First-principles data

Compound & Symmetry & Case & Theory & Theoretical direct gap Eg,dir [eV] & measured \\
\hline
TaIrO4 & P21/c, #14 & keeping the TaNbO4 lattice & DFT (PBEsol) & 0.396 & - \\
hexagonal zinc monoselenide & - & (0001)-plane biaxial strain: -0.75% & HSE06@PBE & 2.418 & unstrained ZnSe (wurtzite, P63mc): band gap 2.83 eV \\
LiInO2 & I41/amd & - & HSE06@PBE & 4.031 & - \\
LiF (lithium fluoride) & Fm-3m, #225 & +1.6% [001] uniaxial strain, lateral dimensions fixed & HSE06@PBE & 11.29 & unstrained LiF (Fm-3m): band gap 13.6 eV (direct) \\
Hf3ZrS8 & P2/m, #10 & keeping the Hf3TiS8 lattice & DFT (LDA) & 0.455 & - \\
SnCl2 & - & sheet, on the lattice of PbCl2 & DFT (PBEsol) & 3.060 & - \\
ScYAl2O6 & P-3m1, #164 & - & HSEsol & 5.893 & - \\
Al3ScN4 & P-43m, #215 & - & DFT (PBEsol) & 3.575 & - \\
Hf2SSe3 & P3m1 & +2% biaxial strain in the (0001) plane & r²SCAN+rVV10 & 1.659 & unstrained Hf2SSe3 (alloy, P-3m1): band gap 1.35 eV (300 K, optical absorption edge) \\
cubic lead(II) titanate & - & P = 7.5 GPa & hybrid DFT (HSE06) & 2.724 & - \\
GaAl2AsSb2 & Cm, #8 & - & GW (G₀W₀@LDA) & 1.379 & - \\
zinc-blende CdTe & F-43m & - & hybrid DFT (HSE06) & 1.363 & band gap 1.44 eV \\
GaS (gallium monosulfide) & - & nanosheet & PBE0@PBE & 4.136 & - \\
WMoO6 & Pm, #6 & under uniaxial strain of +1.2% in the [010] direction & PBE0@PBE & 4.507 & - \\
YAgSTe & Pmm2, #25 & (001)-plane biaxial strain: -1% & PBE0@PBE & 1.974 & - \\
BaSrHf2O6 & P4/mmm, #123 & (001)-plane biaxial strain: -0.8% & HSE06@PBE & 5.656 & - \\
zincblende aluminum monophosphide & F-43m, #216 & - & GW (G₀W₀@LDA) & 3.808 & smallest direct gap 3.6 eV (298 K) \\
BaPbSn2O6 & Amm2, #38 & (001)-plane biaxial strain: -0.5% & DFT (r2SCAN) & 2.559 & - \\
wurtzite SiGe & P63mc & - & DFT (LDA) & 0.414 & - \\
quartz-type aluminum orthoarsenate & - & - & WC & 3.675 & - \\
GaSbO4 (gallium antimonate) & P3121, #152 & keeping the GaAsO4 lattice & DFT (PBE) & 2.012 & - \\
8H-ZnS & P63mc & -4.5% biaxial strain in the (0001) plane & GLLB-SC & 3.604 & unstrained ZnS (8H, P63mc): band gap 3.83 eV \\
hexagonal yttrium sesquioxide & P-3m1, #164 & - & GW (G₀W₀@PBE) & 5.906 & Y2O3 (Ia-3): band gap 5.6 eV (approximate) \\
GeSi3 & Cm, #8 & under uniaxial strain of +1% in the [100] direction & HSE06@PBE & 1.267 & - \\